Computed values

Ge₂Bi₂Se₅ (P3̄m1) by r²SCAN+rVV10 → average volume per atom 25.9 Å³/atom
Hf₂TiC₃(110) slab (I4/mmm), slab thickness = 4.5 Å by GGA-PBEsol → γ_surf 1.99 J m⁻²
In₃PAsSb (P3m1) by MACE-MPA-0 (machine-learned potential) (remark: without LO-TO splitting) → maximum zone-center phonon frequency (no LO-TO splitting) 293 cm⁻¹
w-aluminum nitride by HSE06+D3(BJ) → calculated Eg 5.54 eV; vs experiment: band gap 6.28 eV
Al₂AsBi(112̄0) slab (P3m1), slab thickness = 10.7 Å by GGA-PBE → ionization potential (IP) 4.56 eV
ZrSSe (R3m) by PBE+D3(BJ) → calculated Eg 0.00 eV; vs experiment: ZrSSe (alloy, P-3m1): band gap 1.32 eV (optical absorption)
L12 Fe₃Ga(111) slab, slab thickness = 6.2 Å by GGA-PBEsol → γ_surf 2.22 J m⁻²
FeB-type titanium monosilicide(100) slab (Pnma), slab thickness = 16.1 Å by rVV10 (remark: doubtful: it includes the strain energy of another functional's geometry) → γ_surf 2.54 J m⁻²
Cd₂SSe (P4/mmm) by r²SCAN+rVV10 → calculated HOMO-LUMO gap 0.039 eV
La₂LuScO₆ (P3m1) by GGA-PBEsol → ΔEf -3.51 eV per atom
C54 TiSi2 (Fddd), (001) surface, 6.4 Å film by GGA-PBE → WF 3.79 eV; vs experiment: TiSi2 (Fddd): work function 4 eV
HfZr₂N₃(101̄0) slab (P3̄m1), slab thickness = 11.2 Å by GGA-PBE → WF 3.80 eV